r2SCAN run on Mo2TaCN2 in P-6m2, #187 finished: cell parameter a = 2.910 Å, lattice constant c = 8.498 Å
r2SCAN run on ordered Ga0.875Al0.125P0.25As0.75 in R3m, #160, In-on-Ga substitution (site 4 of 7), 1 in every 21 substituted finished: cell parameter a = 3.983 Å, lattice constant c = 78.04 Å, mean dopant–neighbour distance over the 4 closest atoms = 2.563 Å, per-atom volume change ΔV/V_0 = 0.984 %
rVV10 run on Sn6Ti3S6P2Se10 in Cm, #8, mid pair finished: cell parameter a = 12.83 Å, b-axis lattice constant = 11.37 Å, lattice constant c = 9.017 Å, shortest P–P distance = 4.864 Å
PBEsol run on TaNbRu5Co intermetallic in P4/mmm, #123, Pt-on-Co substitution, 1 in every 4 substituted finished: cell parameter a = 3.837 Å, lattice constant c = 7.614 Å, mean dopant–neighbour distance over the 12 closest atoms = 2.731 Å, per-atom volume change ΔV/V_0 = 1.033 %
r2SCAN run on Ga8P7As in Fmm2, In substituting for Ga (site 4 of 4), 1 in 24 finished: cell parameter a = 7.779 Å, b-axis lattice constant = 15.54 Å, lattice constant c = 10.99 Å, mean dopant–neighbour distance over the 4 closest atoms = 2.513 Å, per-atom volume change ΔV/V_0 = 1.098 %
r2SCAN+D3(BJ) run on Sn4ZrS4Se6 in P3m1, #156 finished: cell parameter a = 3.756 Å, lattice constant c = 30.51 Å
HSE06 run on ZnIn3AsSe4 in P1 finished: cell parameter a = 5.889 Å, b-axis lattice constant = 7.180 Å, lattice constant c = 7.215 Å
r2SCAN+rVV10 run on SnGeBi2Te5 in R3m, #160 finished: cell parameter a = 4.324 Å, lattice constant c = 54.95 Å
r2SCAN run on AgInSnTe4 (silver indium tin telluride) in I-4, #82, Nb-on-Sn substitution, 1 in every 5 substituted finished: cell parameter a = 6.305 Å, lattice constant c = 12.39 Å, mean dopant–neighbour distance over the 4 closest atoms = 2.671 Å, per-atom volume change ΔV/V_0 = -0.106 %
r2SCAN run on SrMgIn3 intermetallic in I-4m2, #119 finished: cell parameter a = 4.701 Å, lattice constant c = 12.64 Å, density = 5.424 g cm⁻³, average nearest-neighbour interatomic distance = 3.019 Å, minimum distance between any two atoms = 2.809 Å [lab value: a = 4.689, c = 12.629 Å (single crystal, single-crystal X-ray diffraction)]
PBEsol run on IrCoZn intermetallic in I4mm, #107 finished: cell parameter a = 2.662 Å, lattice constant c = 10.63 Å
r2SCAN run on rock-salt zinc oxide, Br-on-O substitution, 1 in every 16 substituted finished: cell parameter a = 4.379 Å, mean dopant–neighbour distance over the 6 closest atoms = 2.429 Å, per-atom volume change ΔV/V_0 = 7.380 %
r2SCAN run on Sc4RhZnGa2 intermetallic in R-3m, #166 finished: cell parameter a = 4.680 Å, lattice constant c = 22.85 Å
r2SCAN run on ordered Hf1.5Ti0.5BiP in P3m1, #156 finished: cell parameter a = 3.798 Å, lattice constant c = 13.23 Å
PBEsol run on TbBa2SbO6 in Fm-3m, #225, Gd-on-Tb substitution, 1 in every 4 substituted finished: cell parameter a = 8.434 Å, mean dopant–neighbour distance over the 6 closest atoms = 2.229 Å, per-atom volume change ΔV/V_0 = 0.265 %
r2SCAN run on HfZr3NbN5 (hafnium zirconium niobium nitride) in I4mm, #107, F-on-N substitution (next to 4 Hf, 1 Nb and 1 Zr), 1 in every 25 substituted finished: cell parameter a = 3.220 Å, lattice constant c = 22.81 Å, mean dopant–neighbour distance over the 6 closest atoms = 2.453 Å, per-atom volume change ΔV/V_0 = 0.877 %
HSE06 run on lead hafnate in P21/m, #11 finished: cell parameter a = 5.389 Å, b-axis lattice constant = 3.450 Å, lattice constant c = 8.327 Å, density = 9.534 g cm⁻³, average nearest-neighbour interatomic distance = 2.145 Å, β (conventional cell) = 102.6 degrees
r2SCAN run on BeAg2SnTe4 (beryllium silver tin telluride) in I-42m, #121, Hg-on-Ag substitution, 1 in every 8 substituted finished: cell parameter a = 6.153 Å, lattice constant c = 12.99 Å, mean dopant–neighbour distance over the 4 closest atoms = 2.835 Å, per-atom volume change ΔV/V_0 = 1.239 %
r2SCAN run on wurtzite gallium nitride in P63mc, #186, Re-on-Ga substitution, 1 in every 18 substituted finished: cell parameter a = 3.201 Å, lattice constant c = 5.190 Å, mean dopant–neighbour distance over the 4 closest atoms = 2.025 Å, per-atom volume change ΔV/V_0 = 1.238 %
r2SCAN run on wurtzite zinc selenide in P63mc, #186, Ta-on-Zn substitution, Ta doping level: 4.17% finished: cell parameter a = 4.019 Å, lattice constant c = 6.584 Å, per-atom volume change ΔV/V_0 = 1.170 %
r2SCAN run on Sc3ZnN in Imma finished: cell parameter a = 6.210 Å, b-axis lattice constant = 8.728 Å, lattice constant c = 6.176 Å
r2SCAN run on ZrNiCuAl intermetallic in F-43m, #216, Ga-on-Al substitution, 1 in every 8 substituted finished: cell parameter a = 6.136 Å, mean dopant–neighbour distance over the 8 closest atoms = 2.685 Å, per-atom volume change ΔV/V_0 = -0.132 %
PBEsol run on Ca5AuSi2 (calcium gold silicide) in Fmmm, #69, Al-on-Si substitution, 1 in every 8 substituted finished: cell parameter a = 10.66 Å, b-axis lattice constant = 10.72 Å, lattice constant c = 14.91 Å, mean distance between the dopant and the closest atom = 2.463 Å, per-atom volume change ΔV/V_0 = 1.067 %
r2SCAN run on CaCr2O6 in C2/m, Sc substituting for Ca, 1 in 4 finished: cell parameter a = 10.29 Å, b-axis lattice constant = 3.692 Å, lattice constant c = 6.728 Å, mean dopant–neighbour distance over the 6 closest atoms = 2.131 Å, per-atom volume change ΔV/V_0 = -3.027 %
HSE06 run on InAl3P4 in Pc finished: cell parameter a = 7.558 Å, b-axis lattice constant = 6.820 Å, lattice constant c = 7.567 Å
r2SCAN run on RhPt2ZnO6 in Cmmm finished: cell parameter a = 7.096 Å, b-axis lattice constant = 10.02 Å, lattice constant c = 3.125 Å
r2SCAN run on LiBa2RuO6 (lithium barium ruthenium oxide) in R-3m, #166, Mg-on-Li substitution, 1 in every 4 substituted finished: cell parameter a = 5.721 Å, lattice constant c = 28.09 Å, mean dopant–neighbour distance over the 6 closest atoms = 2.066 Å, per-atom volume change ΔV/V_0 = 0.819 %
r2SCAN run on YSc4O (yttrium scandium oxide) in Cmcm, #63 finished: cell parameter a = 5.040 Å, b-axis lattice constant = 15.64 Å, lattice constant c = 6.417 Å
r2SCAN run on Ti4SnC2P in P-6m2, W substituting for Ti (site 2 of 2), 1 in 16 finished: cell parameter a = 3.176 Å, lattice constant c = 12.52 Å, mean dopant–neighbour distance over the 3 closest atoms = 2.119 Å, per-atom volume change ΔV/V_0 = -0.493 %
r2SCAN run on K2NiF4-type Ca2SiO4 in I4/mmm, Sr substituting for Ca, 1 in 10 finished: cell parameter a = 3.580 Å, lattice constant c = 11.71 Å, mean dopant–neighbour distance over the 9 closest atoms = 2.530 Å, per-atom volume change ΔV/V_0 = 1.390 %
PBEsol run on BaLa3S4 (barium lanthanum sulfide) in Cmmm, #65 finished: cell parameter a = 8.394 Å, b-axis lattice constant = 11.82 Å, lattice constant c = 4.163 Å, density = 5.484 g cm⁻³, average nearest-neighbour interatomic distance = 2.915 Å, mean bond length at the S site for 6-fold coordination = 2.957 Å
r2SCAN run on Al5PAsSb3 in R3m, Zn substituting for Al (next to 3 P and 1 Sb), 1 in 20 finished: cell parameter a = 4.177 Å, lattice constant c = 51.87 Å, mean dopant–neighbour distance over the 4 closest atoms = 2.543 Å, per-atom volume change ΔV/V_0 = -0.381 %